{"compound": "LiSbTi2S6", "space_group": "R3", "system": "+0.75% uniaxial strain along [0001]", "method": "GGA-PBE", "calculated lowest direct band-gap energy E_dir [eV]": 0.744}
{"compound": "bct Sn", "space_group": "I4/mmm", "observed": "Sn (I41/amd): longitudinal speed of sound = 3220 m/s (from measured elastic properties), transverse speed of sound = 1.67 km/s (polycrystal, 295 K); Sn (beta (white tin), I41/amd): Poisson's ratio = 0.33", "method": "LDA", "C13 [GPa]": 53.27, "C33 [GPa]": 69.69, "C44 [GPa]": 13.82, "ν_VRH": 0.395, "longitudinal sound velocity v_l (polycrystalline) [km s⁻¹]": 3.173, "transverse sound velocity v_t of the polycrystalline aggregate [km s⁻¹]": 1.322}
{"compound": "trigonal W2MoS6", "space_group": "P3m1", "system": "(0001)-plane biaxial strain: +3%, cell clamped out of plane", "method": "PET-MAD-S 1.6+D3(BJ) (machine-learned potential)", "frequency of the lowest Γ-point optical mode (negative values denote imaginary frequencies) [cm^-1]": 19.69}
{"compound": "trigonal ordered Ge1.5Si0.5C", "space_group": "P3m1", "method": "GFN1-xTB (tight binding)", "frequency of the lowest Γ-point optical mode (negative values denote imaginary frequencies) [cm^-1]": 54.29}
{"compound": "W2MnFe", "space_group": "P4/mmm", "method": "PET-OMat-S (machine-learned potential)", "volume [Å^3/atom]": 13.6}
{"compound": "orthorhombic V2S5", "space_group": "Cmmm", "system": "at p = 1.5 GPa", "method": "GGA-PBE", "calculated band gap E_g [eV]": 0.00}
{"compound": "monoclinic NiPS3", "space_group": "C2/m", "system": "+1% biaxial strain parallel to (001)", "method": "PBE+D3(BJ)", "first-shell Ni bond distance (max.) [Å]": 2.421, "strain along the (001) plane normal [%]": -0.434}
{"compound": "LiTa2S4", "system": "sheet", "method": "PBE+SOC", "work function [eV]": 5.73}
{"compound": "hexagonal AlBNP", "space_group": "P-6m2", "system": "-2% [11-20] uniaxial strain", "method": "CHGNet 0.3.0+D3(BJ) (machine-learned potential)", "volume [Å^3/atom]": 14.7}
{"compound": "rutile PtO2", "method": "GGA-PBEsol", "Fermi-level density of states [states/eV per atom]": 0.508}
{"compound": "monoclinic Cd6S5Se", "space_group": "Cm", "system": "(001)-plane biaxial strain: +3%, cell clamped out of plane", "method": "HSE06@PBE", "calculated lowest direct band-gap energy E_dir [eV]": 1.751}
{"compound": "rhombohedral Al7As4Sb3", "space_group": "R3m", "method": "LDA", "remark": "doubtful", "CBM effective mass [mₑ]": 0.11}
{"compound": "trigonal ZrCr2MoN4", "space_group": "P3m1", "system": "P3m1-type order, 6% pairs of dissimilar atoms", "method": "MACE-MPA-0 (machine-learned potential)", "E_form [eV atom⁻¹]": -0.58}
{"compound": "YPbPI2", "space_group": "P-6m2", "system": "at 4 GPa", "method": "PET-OMAD-S+D3(BJ) (machine-learned potential)", "remark": "without LO-TO splitting", "top zone-centre optical mode [cm^-1]": 420}
{"compound": "trigonal Ge2Si", "space_group": "P3m1", "system": "+2% [11-20] uniaxial strain", "method": "PET-OMAD-S (machine-learned potential)", "E_strained − E_unstrained [meV per atom]": 2.891, "uniaxial normal stress (compression negative) [GPa]": 2.151}
{"compound": "tetragonal Mn3Ga", "observed": "ordered moment = 3 μB (powder, for Mn, neutron diffraction)", "method": "revPBE", "D(E) averaged from about 0.2 eV below to about 0.2 eV above E_F [states/eV per atom]": 0.704, "average v_F [10⁵ m/s]": 2.969, "spin polarization around the Fermi energy [%]": -58.90, "max. atomic spin moment m_s [μ_B]": 3.306}